Relaxed structures from a DFT study of interstitial W in Sb2Se3 (Pnma)

They can include metastable forms and reference structures, such as a clean host or a free molecule. Learned potentials proposed many of the starting structures, and made any amorphous part.

A periodic cell (Sb24Se36W, charge -1, atomic moments summing to 0.8 μB), relaxed in r2SCAN+rVV10 with forces of up to 0.13 eV/Å left:
61
Lattice="0 0 -11.609 0 -11.9659 0 -12.0115 0 0" pbc="T T T"
Sb -4.297 -4.943 -11.173
Sb -4.36 -1.042 -11.182
Sb -4.316 -9.089 -11.134
Se -10.53 -0.997 -10.978
Se -10.579 -8.969 -10.931
Se -10.569 -4.977 -10.932
Se -6.665 -4.948 -10.056
Se -6.692 -9.119 -10.044
Se -6.722 -1.015 -10.044
Sb -11.743 -10.987 -9.597
Sb -11.856 -6.964 -9.628
Sb -11.745 -2.956 -9.601
Se -3.491 -7.023 -9.414
Se -3.505 -11.01 -9.311
Se -3.526 -3.006 -9.342
Se -9.547 -10.951 -8.071
Se -9.657 -6.946 -8.133
Se -9.555 -2.937 -8.072
Sb -5.758 -6.98 -7.991
Sb -5.737 -11.009 -7.858
Sb -5.776 -2.954 -7.889
Se -0.743 -8.95 -7.313
Se -0.681 -4.928 -7.299
Se -0.661 -0.956 -7.252
Se -4.489 -5.035 -6.602
Se -4.498 -8.933 -6.518
Se -4.519 -1.03 -6.431
Sb -10.309 -8.918 -6.284
Sb -10.288 -4.948 -6.276
Sb -10.267 -0.951 -6.229
Se -7.68 -7.28 -5.707
Sb -1.786 -10.904 -5.331
Sb -1.742 -6.931 -5.347
Sb -1.774 -2.929 -5.31
Se -7.582 -3.107 -5.212
Se -7.531 -10.966 -5.119
Se -11.399 -10.935 -4.293
Se -11.355 -6.944 -4.334
Se -11.373 -2.959 -4.319
Sb -5.654 -4.718 -4.159
Sb -5.607 -9.302 -4.087
Sb -6.361 -1.089 -4.058
Se -2.422 -8.897 -3.514
W -6.982 -6.961 -3.477
Se -2.44 -4.964 -3.509
Se -2.535 -0.955 -3.52
Se -8.617 -8.706 -2.306
Se -8.547 -5.276 -2.268
Se -8.572 -1.067 -2.333
Sb -0.209 -8.896 -1.954
Sb -0.267 -4.908 -1.921
Sb -0.355 -0.917 -1.95
Se -5.431 -11.028 -1.487
Se -5.467 -7.04 -1.387
Se -5.38 -2.972 -1.394
Sb -7.867 -10.953 -0.673
Se -1.522 -6.906 -0.671
Se -1.543 -10.87 -0.641
Se -1.569 -2.921 -0.62
Sb -7.816 -3.049 -0.547
Sb -7.94 -7.059 -0.3

A periodic cell (Sb24Se36W, charge -4, atomic moments summing to 1.6 μB), relaxed in r2SCAN+rVV10 with forces of up to 0.11 eV/Å left:
61
Lattice="0 0 -11.609 0 -11.9659 0 -12.0115 0 0" pbc="T T T"
Sb -4.189 -4.988 -11.231
Sb -4.268 -1.037 -11.23
Sb -4.234 -8.96 -11.148
Se -10.381 -8.87 -11.066
Se -10.267 -1.284 -11.126
Se -10.39 -5.071 -11.039
Se -6.652 -4.975 -10.182
Se -6.667 -1.017 -10.163
Se -6.639 -8.978 -10.14
Sb -11.492 -10.982 -9.734
Sb -11.72 -7.05 -9.668
Sb -11.474 -3.085 -9.687
Se -3.578 -11.027 -9.388
Se -3.558 -6.936 -9.361
Se -3.502 -2.99 -9.378
Se -0.981 -9.265 -8.255
Se -9.188 -10.865 -8.243
Se -9.365 -3.124 -8.074
Sb -5.771 -10.951 -7.867
Se -9.657 -7.084 -7.93
Sb -5.71 -3.003 -7.857
Sb -5.76 -6.861 -7.794
Se -0.645 -0.712 -7.41
Se -0.65 -5.008 -7.219
Se -4.577 -8.879 -6.504
Se -4.458 -4.934 -6.485
Se -4.552 -0.996 -6.506
Sb -10.254 -4.858 -6.285
Sb -10.324 -0.43 -6.302
W -0.357 -10.437 -6.073
Sb -10.004 -9.037 -6.046
Sb -1.352 -7.894 -5.418
Sb -1.719 -3.201 -5.338
Se -7.462 -6.951 -5.158
Se -7.509 -3.028 -5.172
Se -7.492 -11.036 -5.145
Sb -2.806 -10.901 -4.91
Se -11.375 -2.863 -4.365
Se -11.212 -7.067 -4.109
Sb -6.257 -9.005 -3.88
Sb -6.252 -4.973 -3.834
Sb -6.262 -1.055 -3.845
Se -11.362 -10.819 -3.713
Se -2.522 -4.993 -3.591
Se -2.62 -1.064 -3.333
Se -2.696 -8.856 -3.173
Se -8.442 -8.948 -2.296
Se -8.491 -4.995 -2.321
Se -8.459 -1.016 -2.296
Sb -0.265 -8.955 -1.989
Sb -0.447 -4.916 -1.981
Sb -0.344 -0.949 -1.976
Se -5.352 -10.964 -1.513
Se -5.317 -6.98 -1.527
Se -5.33 -2.991 -1.52
Sb -7.749 -10.966 -0.497
Se -1.418 -10.956 -0.459
Sb -7.72 -6.929 -0.498
Se -1.649 -6.719 -0.498
Sb -7.768 -3.003 -0.455
Se -1.538 -2.975 -0.496

A periodic cell (Sb24Se36W, charge +1, atomic moments summing to 0.9 μB), relaxed in r2SCAN+rVV10 with forces of up to 0.11 eV/Å left:
61
Lattice="0 0 -11.609 0 -11.9659 0 -12.0115 0 0" pbc="T T T"
Sb -4.187 -8.992 -11.263
Sb -4.257 -4.974 -11.247
Sb -4.25 -1.022 -11.239
Se -10.504 -1.081 -10.999
Se -10.635 -4.971 -10.926
Se -10.25 -9 -10.491
Se -6.571 -9.005 -10.196
Se -6.639 -4.993 -10.18
Se -6.62 -1.038 -10.15
Sb -11.85 -2.983 -9.755
Sb -11.73 -11.057 -9.582
Se -3.447 -10.991 -9.418
Se -3.463 -7.003 -9.425
Se -3.503 -3.011 -9.385
Sb -11.783 -6.984 -9.296
Se -9.59 -11.095 -7.989
Sb -5.683 -11.018 -7.975
Se -9.641 -3 -7.992
Se -9.568 -6.949 -7.904
Sb -5.694 -6.934 -7.948
Sb -5.68 -2.977 -7.846
Se -0.717 -9.026 -7.337
Se -0.701 -5.015 -7.262
Se -0.76 -0.969 -7.165
Se -4.546 -8.962 -6.584
Se -4.512 -4.995 -6.504
Se -4.512 -0.975 -6.486
Sb -10.329 -4.916 -6.188
Sb -10.336 -1.099 -6.235
Sb -10.402 -9.02 -6.126
Sb -1.991 -6.887 -5.493
Sb -1.93 -11.075 -5.371
Se -7.587 -11.026 -5.284
Se -7.563 -7.053 -5.24
Se -7.555 -3.071 -5.232
Sb -1.895 -2.973 -5.244
Se -11.7 -7.247 -4.253
Se -11.485 -3.04 -4.3
Sb -6.195 -9.054 -4.206
Se -11.637 -10.816 -4.085
Sb -6.332 -5.055 -3.894
Sb -6.401 -1.045 -3.901
Se -2.82 -8.86 -3.696
Se -2.603 -5.017 -3.526
Se -2.584 -1.012 -3.477
W -0.718 -9.143 -2.48
Se -8.355 -9.046 -2.311
Se -8.513 -5.032 -2.322
Se -8.568 -1.02 -2.317
Sb -0.417 -5.024 -1.85
Sb -0.305 -1.063 -1.917
Se -5.328 -11.016 -1.554
Se -5.235 -6.983 -1.588
Se -5.374 -3.007 -1.579
Sb -10.714 -7.928 -1.26
Se -1.279 -10.824 -0.797
Se -1.388 -7.27 -0.702
Sb -7.786 -3.042 -0.574
Se -1.618 -2.984 -0.578
Sb -7.699 -11.024 -0.493
Sb -7.597 -7.001 -0.519

A periodic cell (Sb24Se36W, charge +6), relaxed in r2SCAN+rVV10:
61
Lattice="0 0 -11.609 0 -11.9659 0 -12.0115 0 0" pbc="T T T"
Sb -4.368 -8.96 -11.295
Sb -4.261 -4.98 -11.091
Sb -4.253 -0.979 -11.073
Se -10.593 -8.957 -10.996
Se -10.549 -4.88 -10.972
Se -10.534 -1.039 -10.951
Se -6.678 -8.959 -10.072
Se -6.693 -4.897 -10.068
Se -6.678 -1.067 -10.048
Sb -11.829 -10.98 -9.71
Sb -11.811 -6.882 -9.702
Sb -11.829 -2.953 -9.596
Se -3.51 -10.962 -9.382
Se -3.512 -6.958 -9.379
Se -3.509 -2.988 -9.271
Se -9.465 -11.006 -8.315
Se -9.452 -6.865 -8.308
Se -9.518 -2.965 -8.131
Sb -5.691 -11.028 -7.903
Sb -5.686 -6.882 -7.912
Se -0.672 -8.899 -7.495
Sb -5.617 -2.964 -7.543
Se -0.61 -4.967 -7.316
Se -0.585 -0.88 -7.293
Sb -10.2 -8.938 -6.947
Se -4.491 -8.952 -6.502
Se -4.546 -5.074 -6.291
Sb -10.233 -4.878 -6.329
Sb -10.197 -1.052 -6.324
Se -4.55 -0.879 -6.314
Sb -1.788 -6.854 -5.381
Sb -1.692 -2.852 -5.415
Sb -1.662 -10.786 -5.345
Se -7.805 -10.689 -5.074
Se -7.781 -7.25 -5.093
Se -7.543 -2.994 -5.095
Se -11.262 -2.945 -4.447
Se -11.141 -10.843 -4.31
Se -11.148 -7.002 -4.317
Sb -6.006 -8.979 -4.247
W -9.604 -8.884 -4.18
Se -2.372 -8.853 -3.574
Sb -6.475 -4.929 -3.578
Se -2.395 -4.926 -3.61
Sb -6.522 -1.01 -3.624
Se -2.348 -0.852 -3.619
Se -8.705 -5.007 -2.163
Se -8.714 -0.94 -2.159
Se -8.692 -8.961 -2.063
Sb -0.291 -4.888 -1.888
Sb -0.275 -0.949 -1.874
Sb -0.304 -8.892 -1.707
Se -5.534 -2.972 -1.719
Se -5.451 -10.996 -1.402
Se -5.469 -6.93 -1.413
Se -1.594 -2.906 -0.672
Se -1.592 -10.93 -0.61
Se -1.594 -6.827 -0.591
Sb -7.934 -2.976 -0.54
Sb -7.718 -11.133 -0.132
Sb -7.74 -6.782 -0.146

A periodic cell (Sb24Se36W, charge +4, atomic moments summing to 1.6 μB), relaxed in r2SCAN+rVV10:
61
Lattice="0 0 -11.609 0 -11.9659 0 -12.0115 0 0" pbc="T T T"
Sb -4.368 -4.997 -11.29
Sb -4.268 -8.973 -11.094
Sb -4.259 -1.007 -11.081
Se -10.535 -9.096 -10.964
Se -10.605 -5.061 -11.035
Se -10.534 -0.987 -10.952
Se -6.679 -4.981 -10.09
Se -6.68 -0.939 -10.071
Se -6.669 -9.03 -10.04
Sb -11.795 -7.076 -9.711
Sb -11.798 -3.011 -9.723
Sb -11.786 -11.018 -9.552
Se -3.493 -6.986 -9.383
Se -3.508 -2.992 -9.367
Se -3.49 -10.967 -9.258
Se -9.449 -7.096 -8.307
Se -9.445 -2.977 -8.314
Se -9.502 -11.005 -8.108
Sb -5.68 -7.042 -7.925
Sb -5.681 -2.893 -7.893
Sb -5.631 -10.935 -7.603
Se -0.649 -5.023 -7.47
Se -0.578 -8.956 -7.27
Se -0.588 -1.078 -7.298
Sb -10.183 -5.036 -6.937
Se -4.454 -4.947 -6.514
Sb -10.196 -9.116 -6.278
Se -4.559 -8.86 -6.325
Sb -10.21 -0.992 -6.302
Se -4.55 -1.043 -6.319
Sb -1.683 -10.991 -5.415
Sb -1.607 -6.96 -5.279
Sb -1.653 -3.067 -5.283
Se -7.56 -11.002 -5.098
Se -7.736 -6.75 -5.124
Se -7.715 -3.246 -5.074
Se -11.254 -11.022 -4.44
Sb -5.964 -5.016 -4.257
Se -11.158 -3.063 -4.258
Se -11.166 -6.982 -4.158
W -9.508 -5.013 -4.242
Sb -6.493 -9.045 -3.631
Se -2.372 -8.981 -3.599
Se -2.382 -1.061 -3.6
Sb -6.467 -1.017 -3.649
Se -2.485 -5.008 -3.511
Se -8.691 -8.961 -2.165
Se -8.678 -1.028 -2.182
Se -8.617 -5.007 -2.037
Sb -0.29 -9.031 -1.854
Sb -0.295 -0.986 -1.862
Sb -0.359 -5.015 -1.815
Se -5.494 -10.958 -1.678
Se -5.461 -7.022 -1.404
Se -5.429 -2.943 -1.419
Se -1.612 -10.988 -0.641
Se -1.593 -7.052 -0.6
Se -1.59 -2.919 -0.587
Sb -7.87 -10.988 -0.514
Sb -7.783 -7.121 -0.206
Sb -7.753 -2.862 -0.238

A periodic cell (Sb24Se36W, charge +1, atomic moments summing to 0.9 μB), relaxed in r2SCAN+rVV10 with forces of up to 0.13 eV/Å left:
61
Lattice="0 0 -11.609 0 -11.9659 0 -12.0115 0 0" pbc="T T T"
Sb -4.323 -5.075 -11.215
Sb -4.257 -9.104 -11.01
Se -10.52 -9.001 -10.992
Se -10.451 -4.952 -11.037
Sb -4.221 -1.114 -11.02
Se -10.569 -0.969 -10.984
Se -6.693 -9.134 -10.074
Se -6.659 -5.075 -10.067
Sb -11.827 -6.948 -9.976
Se -6.772 -1.03 -9.993
Sb -11.848 -2.937 -9.779
Sb -11.803 -10.942 -9.529
Se -3.489 -7.094 -9.343
Se -3.584 -3.049 -9.269
Se -3.488 -11.033 -9.169
Se -9.482 -10.953 -8.209
Se -9.511 -6.984 -8.247
Se -9.458 -2.975 -8.247
Sb -5.678 -7.026 -7.771
Sb -5.78 -3.029 -7.776
Sb -5.704 -11.023 -7.604
Se -0.599 -8.93 -7.363
Se -0.788 -4.946 -7.443
Se -0.594 -0.983 -7.398
Sb -10.32 -4.975 -6.851
Se -4.511 -5.036 -6.443
Sb -10.196 -0.882 -6.401
Sb -10.215 -8.974 -6.324
Se -4.589 -8.966 -6.297
Se -4.62 -1.102 -6.301
Sb -1.694 -10.885 -5.442
Sb -1.746 -6.841 -5.384
Sb -1.721 -2.964 -5.35
Se -7.639 -11.064 -5.097
Se -7.739 -6.827 -4.976
Se -7.765 -3.399 -4.982
Se -11.288 -10.967 -4.477
Se -11.254 -7.094 -4.432
Se -11.172 -2.869 -4.325
W -9.826 -5.046 -4.175
Sb -6.541 -9.064 -3.689
Sb -6.116 -5.09 -3.728
Se -2.421 -8.903 -3.624
Se -2.204 -4.915 -3.553
Sb -6.555 -1.087 -3.635
Se -2.472 -0.976 -3.607
Sb -11.766 -4.598 -2.207
Se -8.678 -9.034 -2.146
Se -8.312 -5.074 -2.127
Se -8.71 -1.127 -2.127
Sb -0.286 -8.913 -1.987
Sb -0.465 -0.876 -1.772
Se -5.523 -11.083 -1.67
Se -5.391 -7.106 -1.394
Se -5.406 -3.004 -1.365
Se -1.264 -6.761 -0.856
Se -1.639 -10.761 -0.619
Sb -7.82 -11.104 -0.408
Sb -7.781 -7.196 -0.266
Se -1.787 -2.536 -0.296
Sb -7.767 -2.97 -0.178

A periodic cell (Sb24Se36W, charge +1, atomic moments summing to 0.8 μB), relaxed in r2SCAN+rVV10 with forces of up to 0.16 eV/Å left:
61
Lattice="0 0 -11.609 0 -11.9659 0 -12.0115 0 0" pbc="T T T"
Sb -4.193 -8.93 -11.271
Sb -4.23 -1.074 -11.302
Sb -4.255 -5 -11.233
Se -10.496 -8.915 -11.03
Se -10.455 -5.016 -11.011
Se -10.505 -1.095 -11.022
Se -6.569 -9.021 -10.181
Se -6.592 -1.011 -10.184
Se -6.618 -4.99 -10.119
Sb -11.825 -10.999 -9.756
Sb -11.809 -6.962 -9.802
Sb -11.789 -3.044 -9.779
Se -3.121 -11.011 -9.629
Se -3.418 -3.001 -9.464
Se -3.419 -6.995 -9.447
Se -9.599 -10.961 -8.154
Se -9.712 -7.028 -8.063
Se -9.687 -2.941 -8.065
Sb -5.593 -6.962 -7.864
Sb -5.596 -2.978 -7.93
Sb -5.574 -10.966 -7.623
Se -0.985 -9.081 -7.522
Se -0.945 -0.885 -7.523
Se -0.784 -4.956 -7.23
W -2.843 -10.963 -7.113
Se -4.453 -4.966 -6.521
Sb -10.529 -9.057 -6.406
Se -4.315 -8.938 -6.357
Se -4.269 -1.043 -6.361
Sb -10.492 -0.926 -6.392
Sb -10.355 -5.004 -6.263
Sb -1.791 -3.009 -5.379
Se -7.493 -11.02 -5.259
Se -7.502 -7.072 -5.317
Sb -1.829 -6.912 -5.341
Se -7.537 -3.01 -5.313
Sb -1.955 -10.958 -4.685
Se -11.427 -6.995 -4.374
Se -11.409 -2.945 -4.357
Se -11.457 -10.965 -4.208
Sb -6.424 -5.037 -3.974
Sb -6.39 -9.02 -3.792
Sb -6.418 -1.077 -3.811
Se -2.538 -4.96 -3.55
Se -2.54 -8.831 -3.29
Se -2.559 -1.088 -3.274
Se -8.558 -8.987 -2.286
Se -8.553 -5.015 -2.329
Se -8.561 -1.022 -2.278
Sb -0.259 -4.951 -2.084
Sb -0.146 -8.874 -1.928
Sb -0.178 -1.019 -1.942
Se -5.369 -10.992 -1.585
Se -5.351 -6.997 -1.559
Se -5.365 -3.035 -1.555
Se -1.366 -10.903 -0.705
Se -1.505 -6.889 -0.688
Se -1.499 -3.018 -0.684
Sb -7.727 -7.016 -0.485
Sb -7.745 -3.024 -0.482
Sb -7.687 -10.991 -0.423

A periodic cell (Sb24Se36W, charge -1, atomic moments summing to 0.8 μB), relaxed in r2SCAN+rVV10 with forces of up to 0.13 eV/Å left:
61
Lattice="0 0 -11.609 0 -11.9659 0 -12.0115 0 0" pbc="T T T"
Sb -4.237 -8.891 -11.185
Sb -4.261 -4.91 -11.243
Sb -4.274 -0.952 -11.238
Se -10.502 -4.972 -10.975
Se -10.55 -1.108 -10.961
Se -10.554 -9.019 -10.948
Se -6.728 -8.967 -10.186
Se -6.675 -4.976 -10.185
Se -6.66 -0.991 -10.191
Sb -11.818 -11.001 -9.652
Sb -11.864 -7.081 -9.648
Sb -11.777 -3.083 -9.577
Se -3.502 -10.951 -9.418
Se -3.578 -6.977 -9.361
Se -3.469 -2.969 -9.424
Se -9.593 -11.003 -8.142
Se -9.583 -6.981 -8.149
Se -9.547 -2.992 -8.121
Sb -5.736 -10.88 -7.882
Sb -5.776 -6.952 -7.851
Sb -5.656 -2.965 -7.85
Se -0.72 -8.945 -7.379
Se -0.713 -1.021 -7.28
Se -0.642 -4.893 -7.165
Se -4.508 -0.867 -6.573
Se -4.544 -8.917 -6.494
Se -4.485 -5.001 -6.535
Sb -10.331 -8.913 -6.339
Sb -10.208 -5.005 -6.26
Sb -10.303 -0.961 -6.329
Sb -1.987 -2.853 -5.474
Se -7.559 -11.018 -5.262
Sb -1.715 -6.82 -5.297
Se -7.389 -3.024 -5.324
Sb -1.85 -10.912 -5.248
Se -7.589 -7.012 -5.222
Se -11.407 -10.922 -4.436
Se -11.306 -6.983 -4.392
Se -10.63 -3.005 -4.136
Sb -6.231 -1 -3.975
Sb -6.397 -9.008 -3.877
Sb -6.34 -5.033 -3.888
Se -2.524 -8.914 -3.525
Se -2.388 -4.825 -3.452
Se -2.649 -1.024 -3.513
W -0.678 -2.659 -3.072
Se -8.426 -1.02 -2.356
Se -8.583 -8.993 -2.308
Se -8.522 -5.016 -2.315
Sb -11.481 -0.463 -1.858
Sb -0.413 -8.992 -1.789
Sb -0.168 -4.986 -1.692
Se -5.372 -10.972 -1.598
Se -5.366 -6.987 -1.584
Se -5.355 -3.011 -1.563
Se -1.505 -11.102 -0.679
Se -1.61 -3.097 -0.647
Sb -7.745 -10.988 -0.528
Sb -7.726 -7.027 -0.483
Sb -7.76 -3.031 -0.539
Se -1.73 -7.33 -0.327

A periodic cell (Sb24Se36W, charge -1, atomic moments summing to 2.2 μB), relaxed in r2SCAN+rVV10 with forces of up to 0.10 eV/Å left:
61
Lattice="0 0 -11.609 0 -11.9659 0 -12.0115 0 0" pbc="T T T"
Sb -4.261 -8.953 -11.312
Sb -4.213 -4.909 -11.306
Sb -4.266 -0.978 -11.286
Se -10.6 -8.999 -10.961
Se -10.588 -1.086 -10.904
Se -10.428 -4.956 -10.849
Se -6.658 -8.963 -10.278
Se -6.668 -4.995 -10.224
Se -6.666 -0.997 -10.232
Sb -11.827 -10.979 -9.544
Se -3.516 -10.949 -9.485
Sb -11.787 -7.044 -9.523
Se -3.473 -6.982 -9.488
Sb -11.831 -3.034 -9.481
Se -3.511 -2.973 -9.447
Se -9.58 -10.956 -8.132
Se -9.578 -6.974 -8.093
Se -9.568 -3 -8.052
Sb -5.671 -6.969 -7.96
Sb -5.715 -10.887 -7.896
Sb -5.715 -2.965 -7.925
Se -0.703 -8.927 -7.348
Se -0.682 -1.009 -7.277
Se -0.68 -4.93 -7.138
Se -4.508 -5 -6.589
Se -4.528 -0.902 -6.605
Se -4.484 -8.934 -6.54
Sb -10.315 -8.961 -6.309
Sb -10.303 -0.996 -6.241
Sb -10.283 -4.958 -6.131
Se -7.555 -11.019 -5.298
Se -7.569 -7.021 -5.3
Sb -1.769 -6.836 -5.251
Se -7.444 -3.026 -5.329
Sb -2.102 -2.898 -5.319
Sb -1.843 -10.94 -5.219
Se -11.412 -10.946 -4.398
Se -11.366 -6.984 -4.325
Se -10.794 -2.977 -4.151
Sb -6.307 -5.045 -3.992
Sb -6.266 -1.018 -3.99
Sb -6.39 -9.005 -3.93
Se -2.513 -8.953 -3.499
Se -2.52 -4.798 -3.453
Se -2.676 -1.053 -3.422
W -0.837 -2.796 -2.846
Se -8.585 -8.984 -2.365
Se -8.51 -5.003 -2.357
Se -8.468 -1.001 -2.375
Sb -0.319 -8.979 -1.825
Sb -11.578 -0.525 -1.768
Se -5.37 -6.973 -1.65
Se -5.399 -10.976 -1.614
Sb -11.747 -5.125 -1.623
Se -5.362 -2.998 -1.621
Se -1.522 -6.921 -0.674
Sb -7.797 -10.973 -0.578
Se -1.54 -10.994 -0.644
Sb -7.731 -6.989 -0.543
Sb -7.74 -3.018 -0.544
Se -1.577 -3.237 -0.434

A periodic cell (Sb48Se72W, charge -1, atomic moments summing to 0.8 μB), relaxed in r2SCAN+rVV10:
121
Lattice="0 11.9659 11.609 0 11.9659 -11.609 -12.0115 0 11.609" pbc="T T T"
Se -0.655 10.958 -7.267
Se -0.723 14.957 -7.244
Sb -1.764 8.958 -5.36
Sb -1.771 12.955 -5.317
Sb -6.337 10.999 -3.757
Se -2.543 6.975 -3.546
Se -2.509 10.928 -3.523
Se -2.529 14.959 -3.514
Se -8.555 10.945 -2.271
Sb -0.372 6.999 -2.003
Sb -0.317 10.947 -1.976
Sb -0.315 14.957 -1.991
Sb -0.312 18.967 -1.978
Sb -0.281 2.994 -1.937
Se -5.359 8.976 -1.533
Se -5.385 13.014 -1.468
Se -5.372 16.902 -1.456
Se -1.499 12.925 -0.651
Se -1.495 16.998 -0.65
Se -1.547 4.987 -0.645
Se -1.524 8.978 -0.602
Se -1.529 20.941 -0.61
Sb -7.78 12.968 -0.499
Sb -7.724 8.977 -0.422
Sb -4.25 7.017 0.492
Se -10.498 10.994 0.641
Sb -4.241 11.116 0.577
Sb -3.977 14.964 0.621
Sb -4.248 18.834 0.558
Se -6.684 10.96 1.407
Se -6.623 7.039 1.541
Se -7.302 14.954 1.753
Sb -11.795 12.942 1.946
Se -3.457 5.027 2.29
Se -3.465 9.086 2.306
Se -3.464 20.849 2.3
Se -3.5 13.111 2.449
Se -3.484 16.799 2.446
W -5.34 14.975 3.071
Se -9.478 8.989 3.559
Se -9.626 12.974 3.567
Se -9.623 16.939 3.57
Sb -5.651 5.031 3.829
Sb -5.625 9.048 3.901
Sb -5.615 20.901 3.912
Sb -6.498 12.599 4.12
Sb -6.506 17.342 4.129
Se -0.647 6.994 4.341
Se -0.629 10.981 4.299
Se -0.64 14.962 4.325
Se -0.637 18.934 4.29
Se -4.478 3.007 5.185
Se -4.457 7.017 5.204
Se -4.51 11.103 5.178
Se -4.505 18.841 5.168
Se -4.445 22.926 5.21
Sb -10.264 10.938 5.344
Sb -10.254 18.98 5.341
Sb -10.283 6.944 5.383
Sb -10.349 14.958 5.399
Se -4.305 14.958 5.414
Sb -1.753 8.992 6.248
Sb -1.786 13.007 6.229
Sb -1.778 16.914 6.233
Sb -1.77 4.991 6.29
Se -7.529 0.988 6.43
Se -7.528 4.992 6.432
Se -7.506 8.968 6.5
Se -7.485 16.83 6.547
Se -7.497 20.934 6.49
Se -7.491 13.054 6.561
Se -11.355 4.997 7.292
Se -11.385 8.939 7.285
Se -11.395 12.955 7.332
Se -11.396 16.959 7.332
Sb -5.898 14.947 7.635
Sb -6.354 2.982 7.798
Sb -6.326 6.933 7.833
Sb -6.264 10.887 7.886
Sb -6.274 19.017 7.905
Se -2.502 7.025 8.082
Se -2.543 10.991 8.061
Se -2.448 14.959 8.086
Se -8.571 3.001 9.316
Se -8.541 7.006 9.349
Se -8.367 14.959 9.343
Se -8.501 18.889 9.35
Se -8.48 11.02 9.357
Sb -0.372 10.953 9.608
Se -5.325 8.966 10.106
Se -5.278 12.927 10.21
Se -5.284 16.997 10.215
Se -1.541 12.973 10.972
Sb -7.777 5.01 11.094
Sb -7.72 13.013 11.14
Sb -7.727 16.899 11.14
Sb -7.693 8.986 11.209
Sb -4.239 10.954 12.101
Sb -4.234 14.967 12.099
Se -10.606 2.992 12.246
Se -10.447 10.963 12.249
Se -10.474 14.953 12.221
Se -10.449 18.959 12.248
Se -10.494 6.952 12.253
Se -6.681 6.991 13.025
Se -6.618 10.928 13.141
Se -6.611 14.963 13.156
Sb -11.795 5.014 13.554
Sb -11.649 8.99 13.612
Sb -11.651 12.964 13.588
Sb -11.651 16.958 13.587
Sb -11.657 20.935 13.609
Se -3.455 12.939 13.901
Se -9.468 8.964 15.173
Se -9.494 12.979 15.171
Se -9.493 16.938 15.169
Sb -5.642 12.953 15.45
Sb -10.281 11.012 17.004
Sb -10.269 14.957 17.016
Se -11.38 9.014 18.895
Se -11.359 12.961 18.902

A periodic cell (Sb24Se36W, charge -2, atomic moments summing to 1.6 μB), relaxed in r2SCAN+rVV10 with forces of up to 0.14 eV/Å left:
61
Lattice="0 0 -11.609 0 -11.9659 0 -12.0115 0 0" pbc="T T T"
Sb -4.355 -4.922 -11.257
Sb -4.268 -8.916 -11.079
W -6.19 -2.387 -11.126
Se -10.423 -8.969 -10.951
Se -10.519 -5.054 -10.887
Se -10.553 -0.997 -10.903
Se -6.719 -4.823 -10.18
Se -6.638 -9.017 -10.084
Sb -11.719 -10.904 -9.582
Sb -11.741 -7.066 -9.624
Sb -11.776 -3.026 -9.584
Se -3.873 -2.815 -9.638
Se -3.523 -11.085 -9.52
Se -3.419 -6.962 -9.396
Se -7.157 -1.193 -9.129
Se -9.57 -10.885 -8.011
Se -9.557 -6.994 -8.031
Se -9.616 -3.05 -8.017
Sb -5.652 -11.03 -7.867
Sb -5.547 -6.995 -7.693
Sb -5.776 -3.035 -7.539
Se -0.655 -0.962 -7.289
Se -0.673 -8.95 -7.178
Se -0.695 -4.978 -7.245
Se -4.365 -8.958 -6.43
Se -4.434 -1.016 -6.405
Se -4.304 -5.079 -6.317
Sb -10.279 -0.973 -6.251
Sb -10.263 -8.934 -6.174
Sb -10.305 -5.034 -6.227
Se -7.557 -10.984 -5.292
Sb -1.744 -10.869 -5.286
Se -7.53 -6.967 -5.295
Sb -1.762 -6.933 -5.307
Sb -1.728 -2.954 -5.302
Se -7.525 -3.079 -5.229
Se -11.355 -10.964 -4.274
Se -11.357 -6.958 -4.26
Se -11.341 -2.956 -4.297
Sb -6.483 -8.996 -3.876
Sb -6.288 -5.032 -3.809
Sb -6.3 -1.034 -3.845
Se -2.434 -8.934 -3.464
Se -2.423 -4.94 -3.48
Se -2.442 -0.957 -3.503
Se -8.673 -0.987 -2.511
Se -8.553 -5.067 -2.359
Se -8.595 -9.032 -2.296
Sb -0.179 -8.865 -1.967
Sb -0.218 -4.926 -1.937
Se -5.219 -2.939 -1.859
Sb -0.268 -0.934 -1.944
Se -5.293 -10.956 -1.822
Se -5.398 -7.023 -1.566
Sb -8.641 -2.964 -0.684
Se -1.386 -10.832 -0.634
Sb -7.801 -7.194 -0.573
Se -1.463 -6.918 -0.62
Se -1.475 -2.962 -0.608
Sb -7.325 -11.883 -0.326
Sb -4.035 -0.816 -0.11
